First-principles data

Q: What does PBEsol give for cubic InP (space group #205) (remark: without LO-TO splitting)?
A: The top zone-centre optical mode is 328 cm^-1.
Experiment gives InP (zinc blende, F-43m) a highest zone-centre phonon of 302 cm⁻¹ (confocal micro-Raman).

Q: What does MACE-MPA-0 (machine-learned potential) give for alpha-GeTe (space group R3m) (-1.5% biaxial strain in the (0001) plane) (remark: without LO-TO splitting)?
A: The top zone-centre optical mode is 149 cm^-1.
When unstrained GeTe (rhombohedral, R3m) is measured, the highest zone-centre phonon is 140 cm⁻¹ (A1 mode, Raman).